First-principles data

Crystal; Symmetry; System; experiment; Theory; Remark; Result
BiSbPI; P3m1; -; -; PBE+D3(BJ); -; "unit-cell parameter a 3.975 Å; c 25.31 Å; calculated density 7.028 g/cm^3; mean nearest-neighbour distance 2.927 Å"
trigonal ordered Sn0.375Si0.125Ge0.5; P3m1; ε_biax = -1% in the (11-20) plane; -; GFN1-xTB (tight binding); without LO-TO splitting; highest Γ-point phonon frequency 295 cm^-1
monoclinic FePdAs2Se2; P2_1; 10 GPa; -; DFT-LDA; -; calculated bandgap 0.3 eV
cubic K2ReBr6; -; -; volume = 31.65 Å³/atom (diffraction); MACE-MPA-0 (machine-learned potential); not the ground state; cell volume per atom 34 A^3/atom